Simulation summary

Compound & Symmetry & System & Functional & Remark & Cell volume per atom [Å³ per atom] & lab value \\
\hline
Pb2CdSe3 & C2/m & - & GGA-PBEsol & doubtful: it relaxed to a cell whose proportions differ from the given one's by over 8% & 26 & - \\
InGa2As2Sb & #8 & - & r2SCAN+SOC & - & 27 & - \\
TaVSe5 & P-1 & - & vdW-DF-C09 & - & 22 & - \\
Mn2CoSn & F-43m & +1.2% uniaxial strain along [111] & MACE-MPA-0 (machine-learned potential) & - & 14 & - \\
FrYSe2 & #166 & +0.8% uniaxial strain along [11-20] & HSE06 hybrid DFT & - & 33 & - \\
VCr3B2 & #42 & +1.6% uniaxial strain along [001] & vdW-DF3-opt2 & - & 10 & - \\
L12 ZrAl3 & Pm-3m & at 3 GPa & vdW-DF3-opt1 & - & 17 & ZrAl3 (I4/mmm) at ambient pressure: volume = 17.28 Å³/atom (diffraction) \\
Al5Sb3As2 & #8 & - & GGA-PBEsol & - & 26 & - \\
NbAu5 & P2/m & - & r2SCAN meta-GGA & - & 18 & - \\
Ti2HgBr4 & #12 & - & DFT-LDA & - & 26 & - \\
RuW2N3 & #8 & - & GGA-PBEsol & - & 10 & - \\
La2Pd3Ge & #166 & - & PET-OMat-S (machine-learned potential) & - & 20 & - \\
Cd3SeTe2 & Imm2 & - & MS-B86bl & - & 33 & - \\
Al3PSb2 & #119 & -1% biaxial strain in the (110) plane & vdW-DF-C09 & - & 26 & - \\
Hf2Ta2C3N & #47 & - & r2SCAN meta-GGA & - & 12 & - \\
anti-ThCr2Si2-type Er2BiO2 & #139 & - & PET-OMat-S (machine-learned potential) & - & 20 & - \\